Within HSE06 hybrid DFT, Na2TlTaSe4 in I-42m is found to have a calculated band gap of 2.57 eV.

tetragonal MgCd2WN4 in I-42m, tetragonal was studied in HSE06 hybrid DFT, where its calculated band gap equals 2.38 eV.

hexagonal LaLuO3 in P63/mmc, hexagonal (on the lattice of LaScO3) was studied in HSE06 hybrid DFT, where its calculated band gap equals 4.76 eV. In experiments on LaLuO3 (Pnma), the optical gap is 5.6 eV (at an unstated temperature, on a single crystal).

Within HSE06 hybrid DFT, tetragonal Fr4Na4Te3Se in I4mm, tetragonal (+1% uniaxial strain along [110]) is found to have a calculated band gap of 2.39 eV.